Computed values

formula & symmetry & case & experimental value & functional & result \\
\hline
monoclinic W$_{3}$HfO$_{8}$ & C2/m, #12 & - & - & PBEsol & lattice parameter a 9.896 angstrom; cell length b 5.582 angstrom; length of lattice vector c 4.953 angstrom; density 10.41 g cm⁻³; average nearest-neighbor distance 1.985 angstrom; β (conventional cell) 90.57 ° \\
monoclinic SnSi$_{5}$C$_{6}$ & Cm, #8 & boron dopant on a silicon site (site 3 of 5), 1 in 10 & - & PBEsol & lattice parameter a 16.33 angstrom; cell length b 3.099 angstrom; length of lattice vector c 5.165 angstrom; mean distance between the dopant and its 4 nearest neighbours 1.747 angstrom; atomic volume change ΔΩ/Ω$_{0}$ -2.914 % \\
tetragonal Ag$_{6}$MgCl$_{8}$ & I4/mmm, #139 & sulfur dopant on a chlorine site (6-fold site), 1 in 16 & - & PBEsol & lattice parameter a 7.708 angstrom; length of lattice vector c 10.78 angstrom; mean distance between the dopant and its 6 nearest neighbours 2.496 angstrom; atomic volume change ΔΩ/Ω$_{0}$ 0.260 % \\
orthorhombic TiHf$_{2}$N$_{3}$ & Immm, #71 & - & - & PBE & lattice parameter a 3.162 angstrom; cell length b 4.461 angstrom; length of lattice vector c 9.456 angstrom; density 11.13 g cm⁻³; average nearest-neighbor distance 2.218 angstrom; shortest interatomic contact 2.215 angstrom \\
double perovskite Cs2NaScCl6 & Fm-3m & Ti substituting for Sc, 1 in 4 & - & PBEsol & lattice parameter a 10.38 angstrom; mean distance between the dopant and its 6 nearest neighbours 2.414 angstrom; atomic volume change ΔΩ/Ω$_{0}$ -0.756 % \\
orthorhombic NiMnF$_{4}$ & Cmmm, #65 & - & - & PBEsol & lattice parameter a 6.676 angstrom; cell length b 6.725 angstrom; length of lattice vector c 3.145 angstrom \\
orthorhombic CuSrO$_{2}$ & - & barium dopant on a strontium site, 1 in 8 & - & PBEsol & lattice parameter a 3.623 angstrom; cell length b 16.04 angstrom; length of lattice vector c 3.932 angstrom; mean distance between the dopant and its 7 nearest neighbours 2.692 angstrom; atomic volume change ΔΩ/Ω$_{0}$ 1.857 % \\
monoclinic Al$_{3}$PAsSb & Cm, #8 & - & - & PBEsol & lattice parameter a 13.51 angstrom; cell length b 4.075 angstrom; length of lattice vector c 5.754 angstrom; density 3.577 g cm⁻³; average nearest-neighbor distance 2.435 angstrom; β (conventional cell) 115.2 ° \\
HfVO4 & Cmmm & - & - & PBEsol & lattice parameter a 6.527 angstrom; cell length b 6.590 angstrom; length of lattice vector c 3.080 angstrom; density 7.356 g cm⁻³; average nearest-neighbor distance 1.951 angstrom; shortest interatomic contact 1.911 angstrom \\
tetragonal Cs$_{2}$IBr & I4/mmm, #139 & tellurium dopant on a bromine site, under -0.8% of biaxial strain in the (001) plane, 1 in 8 & - & PBEsol & lattice parameter a 6.165 angstrom; length of lattice vector c 8.920 angstrom; mean distance between the dopant and its 8 nearest neighbours 3.866 angstrom; atomic volume change ΔΩ/Ω$_{0}$ 1.023 % \\
monoclinic Al$_{3}$In$_{2}$P$_{4}$As & Cm, #8 & hafnium dopant on an indium site, 1 in 6 & - & PBEsol & lattice parameter a 6.941 angstrom; cell length b 19.98 angstrom; length of lattice vector c 4.006 angstrom; mean distance between the dopant and its 4 nearest neighbours 2.522 angstrom; atomic volume change ΔΩ/Ω$_{0}$ -0.147 % \\
cubic LaZn$_{2}$ & Fd$\bar{3}$m, #227 & - & - & PBE & lattice parameter a 7.999 angstrom \\
Ga5AlP5As & Pm & Ge substituting for Ga (site 1 of 5), 1 in 10 & - & LDA & lattice parameter a 6.686 angstrom; cell length b 3.854 angstrom; length of lattice vector c 9.403 angstrom; mean distance between the dopant and its 4 nearest neighbours 2.384 angstrom; atomic volume change ΔΩ/Ω$_{0}$ 0.374 % \\
monoclinic BiAs & C2/m, #12 & - & - & PBEsol & lattice parameter a 7.659 angstrom; cell length b 4.168 angstrom; length of lattice vector c 7.273 angstrom; density 8.659 g cm⁻³; average nearest-neighbor distance 2.702 angstrom; β (conventional cell) 110.3 ° \\
cubic PbSn$_{3}$Se$_{4}$ & Pm$\bar{3}$m, #221 & copper dopant on a tin site, 1 in 12 & - & PBEsol & lattice parameter a 5.937 angstrom; mean distance between the dopant and its 6 nearest neighbours 2.774 angstrom; atomic volume change ΔΩ/Ω$_{0}$ -2.817 % \\
monoclinic WZnO$_{4}$ & P2/c, #13 & - & a = 4.699, b = 5.729, c = 4.937 Å (single crystal, 293 K, single-crystal X-ray diffraction, on the paper's own axes) & PBE & lattice parameter a 4.739 angstrom; cell length b 5.819 angstrom; length of lattice vector c 4.978 angstrom \\
Ti2C & C2/m & B substituting for C, 1 in 12 & - & PBE & lattice parameter a 5.358 angstrom; cell length b 3.092 angstrom; length of lattice vector c 5.144 angstrom; mean distance between the dopant and its 6 nearest neighbours 2.170 angstrom; atomic volume change ΔΩ/Ω$_{0}$ 0.591 % \\
monoclinic Ga$_{3}$InAs$_{3}$Sb & Cm, #8 & carbon dopant on an arsenic site (next to 2 Ga and 2 In), 16.7% C & - & PBEsol & lattice parameter a 13.43 angstrom; cell length b 4.022 angstrom; length of lattice vector c 7.074 angstrom; mean distance between the dopant and its 4 nearest neighbours 2.096 angstrom; atomic volume change ΔΩ/Ω$_{0}$ -7.486 % \\
Mo2Se3Te & P3m1 & - & - & PBE+D3(BJ) & lattice parameter a 3.331 angstrom; length of lattice vector c 12.97 angstrom \\
tetragonal Cu$_{2}$ClBr & P4$_{2}$cm, #101 & silver dopant on a copper site, 1 in 16 & - & PBE+D3(BJ) & lattice parameter a 3.899 angstrom; length of lattice vector c 11.98 angstrom; mean distance between the dopant and its 2 nearest neighbours 2.479 angstrom; atomic volume change ΔΩ/Ω$_{0}$ 1.385 % \\
tetragonal Al$_{5}$As$_{4}$Sb & I$\bar{4}$m2, #119 & - & - & PBEsol & lattice parameter a 4.091 angstrom; length of lattice vector c 28.82 angstrom; density 3.830 g cm⁻³; average nearest-neighbor distance 2.489 angstrom; shortest interatomic contact 2.474 angstrom \\
rhombohedral Zn$_{2}$CdO$_{3}$ & R3, #146 & chlorine dopant on an oxygen site (site 2 of 4), 1 in 12 & - & r2SCAN & lattice parameter a 5.915 angstrom; length of lattice vector c 16.81 angstrom; mean distance between the dopant and its 4 nearest neighbours 2.588 angstrom; atomic volume change ΔΩ/Ω$_{0}$ 6.720 % \\
NbS2 & P63/mmc & - & a = 3.33, c = 11.95 Å (X-ray diffraction), density 4.41 g/cm³ (hexagonal) & PBE+D3(BJ) & lattice parameter a 3.299 angstrom; length of lattice vector c 11.52 angstrom; density 4.803 g cm⁻³; average nearest-neighbor distance 2.464 angstrom; average interlayer spacing 5.760 angstrom \\
hexagonal Ga$_{3}$In$_{2}$Sc$_{3}$ & P$\bar{6}$m2, #187 & cadmium dopant on an indium site (site 2 of 2), 25% Cd & - & LDA & lattice parameter a 6.286 angstrom; length of lattice vector c 4.584 angstrom; mean distance between the dopant and its 12 nearest neighbours 3.044 angstrom; atomic volume change ΔΩ/Ω$_{0}$ -0.611 % \\